Calculated properties

La6PtZn5 (Cmmm) | DFT-PBEsol | cell volume per atom: 24.9 Å3/atom
BaS3 (Aea2) | DFT-r2SCAN | cell volume per atom: 28.5 Å3/atom [measured: BaS3 (P21212): volume 24.16 Å³/atom (diffraction)]
BaAl2Ga2O7 (P6_3/m) | MACE-MPA-0 (machine-learned potential) | cell volume per atom: 12.7 Å3/atom
thortveitite-type Cd2V2O7 | DFT-PBEsol | cell volume per atom: 14.0 Å3/atom [measured: Cd2V2O7 (P-1): volume 12.79 Å³/atom (296 K, diffraction)]
ordered Pd5Zn0.5Cd0.5 (P4/mmm) | MACE-MPA-0 (machine-learned potential) | cell volume per atom: 15.6 Å3/atom
Zr3Co2Cu3 (P-62m) | DFT-PBEsol | cell volume per atom: 15.2 Å3/atom
Sn5Se5S (C2/m) | DFT-PBEsol | cell volume per atom: 26.2 Å3/atom
HfPd2Ag (P4/mmm) | r2SCAN+SOC | cell volume per atom: 16.8 Å3/atom
WCoGe (P-62m) | DFT-r2SCAN | cell volume per atom: 13.3 Å3/atom
AgIn4 (I4/mmm) | DFT-r2SCAN | cell volume per atom: 23.9 Å3/atom
CoPt2Cu4 (Immm) | EAM (force field) | cell volume per atom: 12.0 Å3/atom
Mn2SSe2 (R-3m) | r2SCAN+rVV10 | cell volume per atom: 19.7 Å3/atom